Calculated properties

Task: estimate the GGA-PBEsol result for In2IrCa(001) surface (Cmcm) (8.0 Å film).
Answer: E_vac − EF 3.79 eV

Q: What does EAM (force field) give for CuAu2(001) surface (I4/mmm) (16.5 Å film)?
A: The surface energy γ is 1.15 J m-2.

Q: What does GGA-PBEsol give for Nb2Cu3O8 (P-1) (remark: not the ground state)?
A: The electronic DOS in a window of about ±0.4 eV centered on the Fermi energy is 0.295 states/eV per atom, the electron spin polarization in an energy window around EF is -8.60 % and the maximum site-projected spin moment is 0.541 Bohr magnetons.
Experimentally, it has an ordered moment of 0.69 μB (triclinic, polar helicoidal magnetic phase, powder, for Cu, 1.6 K).

Q: What does rVV10 give for a 2D form of TaHfS3Se (Pm) (2 layers) (remark: doubtful)?
A: The E_vac − EF is 5.29 eV.

Task: estimate the PET-OMAD-S (machine-learned potential) result for Pd2Ru2SbAs (P-4m2).
Answer: Voigt–Reuss–Hill shear modulus 56.77 GPa, E_Hill 153.7 GPa, ΔE_mix vs. F-43m RuPdSb and F-43m RuPdAs 6.200 meV per atom, Poisson's ratio (Voigt–Reuss–Hill average) 0.354, polycrystalline longitudinal sound velocity 5.001 km/s and polycrystalline transverse sound velocity 2.380 km/s

Task: estimate the HSE06 result for IrF3(10-10) surface (R-3c) (4.3 Å film) (remark: doubtful: it includes the strain energy of another functional's geometry).
Answer: surface energy γ 1.26 J m-2

Task: estimate the r²SCAN+rVV10 result for a 2D form of MoZnF6 (C2/m) (2 layers).
Answer: ionization energy 6.59 eV

Q: What does GGA-PBEsol give for S_O (site 2 of 3) in SnHf2Pb3O9 (P3m1) (1 in 18)?
A: The ΔE_sub is 2.93 eV.